RbBrCl2 (Cccm)
functional: DFT (r2SCAN)
volume: 36.9 Å³/atom

CdPtF4 (I4/mcm)
functional: DFT (r2SCAN)
volume: 13.3 Å³/atom

CaAg (P6_3/mmc)
functional: DFT (r2SCAN)
volume: 28.5 Å³/atom
measured: CaAg (Cmcm): volume 27.05 Å³/atom (diffraction)

Zr4Os5Al (P4/mmm)
functional: DFT (PBE)
volume: 16.9 Å³/atom

LiAlC (F-43m)
functional: hybrid DFT (HSE06)
volume: 9.7 Å³/atom

Tl6Au5Te6 (P-1)
functional: r2SCAN+rVV10
volume: 30.4 Å³/atom

KNbSe2 (P63/mmc)
functional: DFT (PBE)
volume: 23.3 Å³/atom
measured: volume 22.34 Å³/atom (diffraction)

CaMgSi (P-62m), no spin
functional: DFT (r2SCAN)
volume: 22.7 Å³/atom
measured: CaMgSi (Pnma): volume 22.68 Å³/atom (100 K, diffraction)

L12 TaCo3 (Pm-3m)
functional: DFT (r2SCAN)
volume: 11.8 Å³/atom
measured: volume 12.36 Å³/atom (diffraction)

C4H8N2S2 (C2/c)
functional: r2SCAN+D4
volume: 9.4 Å³/atom
measured: volume 9.57 Å³/atom (273 K, diffraction)

PtSnBr6 (P1)
functional: rev-vdW-DF2
volume: 31.1 Å³/atom

CuIn5Po8 (P-42m)
functional: r2SCAN+rVV10
volume: 36.8 Å³/atom